Calculated properties

compound	space group	case	expt.	theory	remark	result
NiC2N2SeS	Cm	-1.5% uniaxial strain along [010]	-	rVV10	-	highest spin moment of any atom 1.303 μB; elastic strain energy 0.436 meV per atom; σ (uniaxial, tension positive) -0.558 GPa
ZnSb2	I4122	on the lattice of CdSb2	-	TM	-	theoretical band gap 0.00 eV
TiPt₂S₃Se₃	P3m1, trigonal	-1.5% biaxial strain in the (0001) plane	-	r2SCAN+D3(BJ)	-	average volume per atom 20.4 Å³ per atom
intermetallic Sc₃Hf₂AlRh₆	Immm, orthorhombic	-3.6% biaxial strain in the (010) plane	-	r2SCAN+SOC	-	average volume per atom 16.1 Å³ per atom
GeSiCSn	P3m1, trigonal	at 15 GPa	-	MACE-MPA-0 (machine-learned potential)	-	average volume per atom 16.8 Å³ per atom
cesium palladium hydride Cs₂PdH₄	P4₂/mnm, tetragonal	-	-	r2SCAN+D3(BJ)-ATM	-	static εr 5.7
AlAu	P-3m1	2 + 2 superlattice	-	SCAN+rVV10	-	average volume per atom 16.8 Å³ per atom
Mn₂AlB₂ MAB phase	Cmmm, orthorhombic	+2% uniaxial strain along [100], other dimensions held	unstrained Mn2AlB2 (Cmmm): ordered moment = 0.71 μB (for Mn, at 1.6 K, by neutron diffraction)	r2SCAN+rVV10	-	mean density of states in a window of roughly ±0.2 eV centred on EF 0.324 states/eV per atom; spin polarisation of the electronic states near the Fermi level 57.23 %; highest spin moment of any atom 0.539 μB; elastic strain energy 5.162 meV per atom; σ (uniaxial, tension positive) 9.242 GPa
intermetallic AgNi₂Co₃	P4/mmm, tetragonal	-	-	EAM (force field)	doubtful: it relaxed to a cell whose proportions differ from the given one's by over 8%; without LO-TO splitting	maximum zone-center phonon frequency (no LO-TO splitting) 298 cm-1
intermetallic PdCu₄	I4/m, tetragonal	-	-	HSE12s	-	wavenumber of the lowest-lying optical phonon at the Brillouin zone centre (negative if imaginary) 132.0 cm-1
CSe2	Pa-3	-	-	rev-vdW-DF2	-	average volume per atom 29.9 Å³ per atom
GeBi2S4	R-3m	-	-	rVV10	-	electron band mass 0.22 m₀